Computed values

formula	space group	system	theory	remark	result	experimental value
O8 Ti3 W1	No. 65	-	PBE	-	E_f -2.7 eV/atom	-
Bi1 Sb1 Se3	-	2D slab	PBE	-	lowest Γ-point phonon frequency excluding acoustic modes (imaginary reported as negative) 42.86 1/cm	-
Bi1 Hf1 K1 O6 Sr1	No. 216	-	optB88-vdW	-	theoretical minimum vertical band gap 1.575 eV	-
ordered PtS₀.₅Se₁.₅	No. 1	-	optB88-vdW	doubtful: it relaxed to a cell whose proportions differ from the given one's by over 8%	DOS within ~0.4 eV of EF 0.171 states/eV per atom; ΔE vs. Pm order 0.395 meV per atom	-
F1 H3 Na4	No. 221	-1% [110] uniaxial strain	rev-vdW-DF2	-	average volume per atom 14 A^3/atom	-
thallium hexafluorosilicate (Tl₂SiF₆)	No. 225	-	r²SCAN	-	lowest Γ-point phonon frequency excluding acoustic modes (imaginary reported as negative) 46.45 1/cm; average high-frequency dielectric constant 2.541; isotropically averaged refractive index n(λ → ∞) 1.594; birefringence n∥ − n⊥ relative to the optic axis 0.000	refractive index = 1.546 (powder, at 589 nm, grain immersion in white light)
Al2 Bi1 O6 Ru1	No. 146	-	LAK	-	DOS within ~0.2 eV of EF 0.403 states/eV per atom; spin polarisation in the vicinity of the Fermi level -100 %; maximum local spin moment 0.804 μB	-
C6 Si5 Ti1	No. 146	-	PBE	-	lattice parameter a 5.466 angstrom; lattice parameter c 15.21 angstrom; mass density 3.296 g/cm^3; mean NN distance 1.903 angstrom	-
cubic BaFeO₃	-	+1% (001) biaxial strain, out-of-plane dimension fixed	PBE	-	DOS within ~0.2 eV of EF 0.230 states/eV per atom; spin polarisation in the vicinity of the Fermi level -20.49 %; maximum local spin moment 2.872 μB; ΔE vs. the undeformed cell 2.278 meV per atom; mean biaxial stress (tension positive) 2.856 GPa	-
CuAu-ordered In₀.₅Ga₀.₅P	No. 115	-	r²SCAN	-	theoretical bandgap energy 1.4 eV	In0.5Ga0.5P (phase not stated): band gap = 1.8 eV
Cr3 Ni1 Sb4	No. 164	-	LAK	-	DOS within ~0.2 eV of EF 0.314 states/eV per atom; spin polarisation in the vicinity of the Fermi level 64.11 %; maximum local spin moment 3.531 μB	-
silicon carbide (SiC)	No. 186	biaxially strained by +0.8% in the (0001) plane	PBE	-	lattice parameter a 3.119 angstrom; lattice parameter c 40.44 angstrom; mass density 3.126 g/cm^3; mean NN distance 1.902 angstrom; minimum distance from C to its nearest neighbors 1.899 angstrom; longest center-to-vertex distance in the C coordination polyhedron 1.908 angstrom	unstrained SiC (alpha, P63mc): density = 3.15 g/cm³ (single crystal, whisker, from specific gravity)
NaCl-type strontium selenide	-	-	HSE06@PBE	-	theoretical bandgap energy 3.2 eV	band gap = 3.81 eV (NaCl type, single crystal, 2 K, indirect, X conduction band to Γ valence band)
C1 Mo1 N2 Ti2	No. 156	-	PBE	doubtful: it includes the strain energy of another functional's geometry	E_f -1.1 eV/atom	-
Mg1 S2 Sr1	No. 166	-	MACE-MPA-0 (machine-learned potential)	-	C44 36.47 GPa; VRH Poisson's ratio 0.261; longitudinal wave velocity of the polycrystalline aggregate 5.584 km s⁻¹; polycrystalline shear wave velocity 3.176 km s⁻¹; θD^el 372.1 K	-
Co1 Cu3	No. 25	-	rSCAN	-	DOS within ~0.2 eV of EF 0.481 states/eV per atom; spin polarisation in the vicinity of the Fermi level -41.66 %; maximum local spin moment 1.877 μB	-
Se	P3121	-1.6% biaxial strain in the (0001) plane	HSE06@PBE	-	theoretical bandgap energy 0.9 eV	unstrained Se (P3121): band gap = 1.8 eV (298 K)
Al2 C3 Hf5	No. 166	-	PET-OMAD-S (machine-learned potential)	-	average volume per atom 16 A^3/atom	-
anatase-type zirconia	No. 141	+3% axial strain along [001] at fixed cross-section	LDA	-	ΔE vs. the undeformed cell 8.910 meV per atom; uniaxial stress (tension positive) 6.756 GPa	-
In2PAs	P-4m2	-	B3PW91	-	theoretical bandgap energy 1.3 eV	-
hexagonal Li3P	P63/mmc	-	WC	-	average volume per atom 15 A^3/atom	volume = 14.63 Å³/atom (167 K, diffraction)
cubic barium titanate	-	-	PBE	-	electron band mass 0.61 m_0	BaTiO3 (P4mm): electron mass = 6.5 m_e
Cd1 Y1	No. 221	-	r²SCAN	-	DOS within ~0.2 eV of EF 0.855 states/eV per atom; Fermi-surface average of vF 4.298 10⁵ m/s	-
manganese phosphorus trisulfide (MnPS₃)	No. 12	+1.6% (001) biaxial strain, out-of-plane dimension fixed	rev-vdW-DF2	-	net magnetization 0.0 Bohr magnetons per atom	-